* LaZn (Pm-3m): r²SCAN volume 26.4 Å³/atom; vs observed: volume = 26.37 Å³/atom (diffraction)
* YGaN2 (P3m1): SevenNet-l3i5 (machine-learned potential) volume 15.2 Å³/atom